{"compound": "tetragonal HgSnSe2", "space_group": "I-42d", "method": "PBEsol", "remark": "doubtful: the gap is so narrow that the bands may be inverted", "reciprocal of the direction-averaged inverse hole effective mass [m0]": 0.801}
{"compound": "Cs2TiF2Br4", "space_group": "C2/m", "method": "r²SCAN", "remark": "doubtful", "reciprocal of the direction-averaged inverse hole effective mass [m0]": 1.391}
{"compound": "rhombohedral ordered ZnSn0.5Ge0.5O3", "space_group": "R3", "method": "TASK", "reciprocal of the direction-averaged inverse hole effective mass [m0]": 2.808}
{"compound": "SrMgSn2O6", "space_group": "R3", "method": "vdW-DF-cx", "reciprocal of the direction-averaged inverse hole effective mass [m0]": 3.003}
{"compound": "YScIn2N4", "space_group": "R3m", "method": "PBEsol", "reciprocal of the direction-averaged inverse hole effective mass [m0]": 0.416}
{"compound": "orthorhombic CdCaBaP2", "space_group": "Cmc21", "method": "PBEsol", "reciprocal of the direction-averaged inverse hole effective mass [m0]": 0.394}
{"compound": "K2NiF4-type Ca2GeO4", "system": "-1.5% (001) biaxial strain", "method": "PBEsol", "reciprocal of the direction-averaged inverse hole effective mass [m0]": 1.222, "energy relative to the unstrained structure [meV/atom]": 4.466, "average in-plane stress (tensile positive) [GPa]": -4.128}
{"compound": "CuMnO2", "space_group": "P-1", "system": "-2% biaxial strain in the (001) plane", "method": "r²SCAN", "reciprocal of the direction-averaged inverse hole effective mass [m0]": 2.051, "maximum site-projected spin moment [μB]": 3.671, "energy relative to the unstrained structure [meV/atom]": 6.635, "average in-plane stress (tensile positive) [GPa]": -4.370, "observed": "unstrained CuMnO2 (triclinic, magnetically ordered, P-1): ordered moment 3.05 μB (powder, for Mn, earlier neutron diffraction)"}
{"compound": "triclinic C20H17ClN2O4", "space_group": "P1", "system": "1.5 GPa", "method": "r2SCAN+D3(BJ)", "remark": "doubtful", "reciprocal of the direction-averaged inverse hole effective mass [m0]": 2.850}
{"compound": "trigonal GaYN2", "space_group": "P-3m1", "method": "LDA", "remark": "doubtful: the gap is so narrow that the bands may be inverted", "reciprocal of the direction-averaged inverse hole effective mass [m0]": 0.407}
{"compound": "Rb2HCl", "space_group": "P4/mmm", "method": "LDA", "reciprocal of the direction-averaged inverse hole effective mass [m0]": 1.336, "Voigt–Reuss–Hill shear modulus [GPa]": 8.88, "polycrystalline Young's modulus (Hill) [GPa]": 22.89, "c11 [GPa]": 31.45, "c12 [GPa]": 19.63}
{"compound": "trigonal AlInScN3", "space_group": "P3m1", "system": "under uniaxial strain of +2.4% in the [0001] direction", "method": "LAK", "reciprocal of the direction-averaged inverse hole effective mass [m0]": 0.613}
{"compound": "PbSnS2", "space_group": "Amm2", "method": "HSE06", "remark": "doubtful", "reciprocal of the direction-averaged inverse hole effective mass [m0]": 0.212}
{"compound": "cubic MgS2", "space_group": "Pa-3", "method": "LDA", "reciprocal of the direction-averaged inverse hole effective mass [m0]": 0.787}
{"compound": "monoclinic ordered Ge0.25Si0.75O2", "space_group": "P2/m", "method": "LDA", "reciprocal of the direction-averaged inverse hole effective mass [m0]": 1.255}
{"compound": "monoclinic ordered MgHf0.5Zr0.5N2", "space_group": "P2/m", "system": "-1% (001) biaxial strain", "method": "MGGAC", "reciprocal of the direction-averaged inverse hole effective mass [m0]": 0.506}
{"compound": "K4OBr2", "space_group": "I4/mmm", "system": "+2% uniaxial strain along [110]", "method": "PBEsol", "remark": "doubtful", "reciprocal of the direction-averaged inverse hole effective mass [m0]": 1.453}
{"compound": "monoclinic CCl3F3Si", "space_group": "C2/m", "system": "1 GPa", "method": "rVV10", "reciprocal of the direction-averaged inverse hole effective mass [m0]": 2.196}
{"compound": "rhombohedral Ba2KO6I", "space_group": "R-3", "system": "under uniaxial strain of +0.8% in the [11-20] direction", "method": "PBEsol", "remark": "doubtful: the cells may differ in a second way, such as a distortion that only some of them made, so their differences needn't come from the stated change", "reciprocal of the direction-averaged inverse hole effective mass [m0]": 2.017, "energy relative to the unstrained structure [meV/atom]": -0.116, "uniaxial tensile stress (negative in compression) [GPa]": 0.257}
{"compound": "cubic IrNbPb2O6", "space_group": "Fm-3m", "system": "with the lattice vectors of Ba2NbIrO6", "method": "HLE17", "remark": "doubtful", "reciprocal of the direction-averaged inverse hole effective mass [m0]": 2.081}
{"compound": "tetragonal In2Zn5S8", "space_group": "I-4m2", "method": "mBJ", "reciprocal of the direction-averaged inverse hole effective mass [m0]": 0.958}
{"compound": "triclinic C50H56F4N4S2", "space_group": "P-1", "method": "rVV10", "remark": "doubtful", "reciprocal of the direction-averaged inverse hole effective mass [m0]": 4.476}
{"compound": "Cd8SeTe7", "space_group": "Pmm2", "method": "LDA", "reciprocal of the direction-averaged inverse hole effective mass [m0]": 0.131}
{"compound": "monoclinic C8H6N2S6", "space_group": "P21/c", "system": "1 GPa", "method": "rVV10", "reciprocal of the direction-averaged inverse hole effective mass [m0]": 0.875}
{"compound": "rhombohedral Ca3BaLiB3N6", "space_group": "R-3m", "method": "PBEsol", "reciprocal of the direction-averaged inverse hole effective mass [m0]": 0.797}
{"compound": "Ag5HCl4", "space_group": "I4/mmm", "method": "PBEsol", "remark": "doubtful: it relaxed to a cell whose proportions differ from the given one's by over 8%", "reciprocal of the direction-averaged inverse hole effective mass [m0]": 0.932}
{"compound": "tetragonal SnK2Cl4I2", "space_group": "I4/mmm", "method": "PBEsol", "reciprocal of the direction-averaged inverse hole effective mass [m0]": 1.066, "50th-percentile optical transition energy [eV]": 7.191}
{"compound": "orthorhombic ordered Ga0.125Al0.875As", "space_group": "Pmm2", "method": "r²SCAN", "reciprocal of the direction-averaged inverse hole effective mass [m0]": 0.247}
{"compound": "orthorhombic ordered In0.8Al0.2P0.6As0.4", "space_group": "Imm2", "method": "r²SCAN", "reciprocal of the direction-averaged inverse hole effective mass [m0]": 0.344, "50th-percentile optical transition energy [eV]": 4.339}
{"compound": "orthorhombic NiMg3O4", "space_group": "Cmmm", "method": "HSE06", "reciprocal of the direction-averaged inverse hole effective mass [m0]": 1.841, "Voigt–Reuss–Hill shear modulus [GPa]": 127.1, "polycrystalline Young's modulus (Hill) [GPa]": 307.8, "maximum site-projected spin moment [μB]": 1.735, "isotropic Poisson ratio (VRH)": 0.211, "speed of sound (longitudinal, polycrystalline) [km/s]": 8.873}
{"compound": "triclinic SnTeS4", "space_group": "P-1", "system": "+0.5% (100) biaxial strain", "method": "r2SCAN+D3(BJ)", "reciprocal of the direction-averaged inverse hole effective mass [m0]": 0.962, "energy relative to the unstrained structure [meV/atom]": 0.565, "average in-plane stress (tensile positive) [GPa]": 0.388}
{"compound": "tetragonal ZrSi5C6", "space_group": "P-4m2", "method": "LDA", "reciprocal of the direction-averaged inverse hole effective mass [m0]": 0.658}